DFT results

formula & symmetry & case & functional & remark & result & experiment \\
\hline
KSrBr₃ & R3c & temperature: 300 & Boltzmann equation in PET-MAD, on a structure that the potential relaxed and DFT didn't & - & mean relative phonon linewidth at 300 K (BTE, machine-learning potential) 8.20 % & - \\
silver diphosphide & P2₁/c & temperature: 600, bands: hse06, doping: 21 & r2SCAN's bands fitted to HSE06's (with spin-orbit coupling) & - & band gap (+) or band overlap (−) of the band structure used, in HSE06 with SOC 1.20 eV & - \\
Y₂GaP & Cmcm & - & r2SCAN & - & enthalpy of formation -1.31 eV per atom & - \\
BeSnAsP & Cc & - & perturbation theory (r2SCAN) & - & high-frequency dielectric constant used as input to AMSET 10.6 & - \\
calcite-type VBO3 & R-3c & temperature: 300, grain: 50 & Boltzmann equation in r2SCAN+U & - & average phonon linewidth-to-frequency ratio at 300 K from the Boltzmann transport equation with r2SCAN+U 0.57 %; relative contribution of phonon coherences to the lattice thermal conductivity at 300 K (BTE, r2SCAN+U) 0.90 % & - \\
Ga₉Al₃O₁₇ & R3m & - & HSE06 & - & calculated E_g (direct) 4.12 eV & - \\
CuHfZr3Ta3O16 & P1 & - & r2SCAN & - & enthalpy of formation -3.18 eV per atom & - \\
Bi₄CdS₇ & P-3m1 & - & r2SCAN+rVV10 & - & average volume per atom 25.1 A^3/atom & - \\
AgInTeSe & I2₁2₁2₁ & - & r2SCAN & - & average volume per atom 31.0 A^3/atom & - \\
Lu₄Sc₄OsIr₇ & P-43m & - & r2SCAN & - & ρ(300 K) for 8 nm × 8 nm wire from r2SCAN 27.4 μΩ-cm & - \\
HfGeBr₄Cl₂ & P1 & - & r2SCAN & - & enthalpy of formation -1.38 eV per atom & - \\
Hf₂Nb & P-3m1 & - & r2SCAN & - & average volume per atom 20.6 A^3/atom & - \\
Lu2O2Te & P-3m1 & - & HSE06 & - & calculated E_g 1.05 eV & - \\
MnFe₂GeN & I4/mcm & - & r2SCAN & - & elastic shear modulus 73 GPa; Young's modulus (Y) 184 GPa & - \\
CuBTe₂ & I-42d & temperature: 900, bands: hse06, carriers: electrons, doping: 19 & AMSET without the carriers' screening of phonons (r2SCAN's bands fitted to HSE06's, with spin-orbit coupling) & - & n-type carrier mobility at 900 K computed with AMSET 199 cm²/Vs; electron drift mobility along the second-best axis at T = 900 K from AMSET 156 cm²/Vs; POP share of the total electron scattering rate at 900 K (pure crystal) 68 %; electron POP scattering rate at 900 K (undoped crystal) 10.2 per ps; AMSET carrier mobility at an n-type doping level of 10¹⁹ cm⁻³ and T = 900 K 89 cm²/Vs; σ (AMSET, n_e = 10¹⁹ cm⁻³, T = 900 K) 142 S/cm & - \\
SrPd2Al2 & I4/mmm & (001) surface & r2SCAN & - & surface energy σ 0.92 J m-2 & - \\
aluminum orthoborate & P6₃22 & - & r2SCAN & - & crystallographic density D_x 3.53 g/cm^3; decomposition energy ΔE_d (compound minus competing phases) 102 meV/atom; cohesive energy (E_coh) 6.52 eV per atom & - \\
MgHfTaN₃ & P6₃mc & - & r2SCAN & - & net magnetic moment μ 0.00 μB per atom & - \\
Bi₂Pd₃Se₆ & I-43m & - & HSE06 & - & enthalpy of formation -0.37 eV per atom & - \\
ordered PtSn₀.₅Si₀.₅Se & R3 & temperature: 900, bands: hse06, carriers: holes, doping: 19 & r2SCAN's bands fitted to HSE06's (with spin-orbit coupling) & - & E_g used (HSE06+SOC) 1.05 eV & - \\
NbRhGe & F-43m & - & r2SCAN+rVV10 & - & elastic shear modulus 78 GPa; Young's modulus (Y) 207 GPa & - \\
CsHgBSe₃ & Cmcm & - & HSEsol & - & net magnetic moment μ 0.00 μB per atom & - \\
Hf₂Zr₂CuAu & Cmmm & - & r2SCAN & - & bulk elastic modulus 128 GPa & - \\
Sc2Tc3Ru & P63/mmc & (10-11) surface & r2SCAN & - & work function 3.53 eV & - \\
Y2SnTe7 & Cmmm & - & optB86b-vdW & - & enthalpy of formation -0.79 eV per atom & - \\
Sr₃Mg₂CdZn₃Sb₆ & Cm & (001) facet & r2SCAN & - & surface energy σ 0.37 J m-2 & - \\
zinc-blende GaSb & F-43m & - & r2SCAN & - & enthalpy of formation -0.23 eV per atom & formation enthalpy = -0.217 eV per atom \\
Cd₄BeTe₅ & I-4m2 & - & r2SCAN+rVV10 & - & crystallographic density D_x 5.69 g/cm^3; decomposition energy ΔE_d (compound minus competing phases) 40 meV/atom; cohesive energy (E_coh) 2.64 eV per atom & - \\
MnAl₂GeO₆ & R3 & temperature: 300 & r2SCAN+U & without scattering by spins & lattice thermal conductivity along the most conductive direction at 300 K (BTE, r2SCAN+U) 12.61 W m⁻¹ K⁻¹; directionally averaged isotopically pure lattice thermal conductivity κ_lat at 300 K from the Boltzmann transport equation with r²SCAN+U 12.07 W m⁻¹ K⁻¹; κ_ph,a (300 K, r2SCAN+U BTE) 12.61 W m⁻¹ K⁻¹; b-axis κ_L at 300 K from the phonon BTE with r2SCAN+U 12.61 W m⁻¹ K⁻¹; κ_ph ∥ c (300 K, BTE, r2SCAN with Hubbard U) 10.74 W m⁻¹ K⁻¹ & - \\
YbMgB₂₄C₄ & Imm2 & - & r2SCAN & - & net magnetic moment μ 0.00 μB per atom & - \\
CdSb₂Se₂S₂ & C2/m & - & r2SCAN+D4 & - & enthalpy of formation -0.43 eV per atom & - \\
CsGeH₃ & P2₁/m & (111) facet & r2SCAN+rVV10 & - & surface energy σ 0.23 J m-2 & - \\